DFT results

PET-OMat-S (machine-learned potential) run on LiF2 (P-1) finished: mean atomic volume = 12 Å^3/atom
r2SCAN+rVV10 run on ScInAlN₃ (P3m1), (0001) plane strained biaxially by -1% finished: mean atomic volume = 11 Å^3/atom
HISS run on Zr2CuPdAl2 (C2/m) finished: mean atomic volume = 17 Å^3/atom
MS2 run on Sc₂SeS (R3̄m) finished: mean atomic volume = 19 Å^3/atom
DFT-PBEsol run on CuPt-ordered GaAlAs₂ (R3m), P = 2 GPa finished: mean atomic volume = 22 Å^3/atom
hybrid DFT (HSE06) run on Ta2V2GeSi (P4mm) finished: mean atomic volume = 15 Å^3/atom
vdW-DF3-opt2 run on Mo₃S₂Te₄ (P3m1) finished: mean atomic volume = 23 Å^3/atom
MS-B86bl run on Be₂Ti (P6/mmm) finished: mean atomic volume = 12 Å^3/atom
DFT (LDA) run on B2 ScZn finished: mean atomic volume = 17 Å^3/atom; vs lab value: volume = 18.80 Å³/atom (diffraction)
DFT-PBEsol run on Ti4BN3 (Pm-3m) finished: mean atomic volume = 10 Å^3/atom
MACE-MPA-0+D3(BJ) (machine-learned potential) run on Rb₂NaTa₃O₉ (P3̄m1) finished: mean atomic volume = 13 Å^3/atom
DFT (r2SCAN) run on Ag₃Al (Imm2) finished: mean atomic volume = 17 Å^3/atom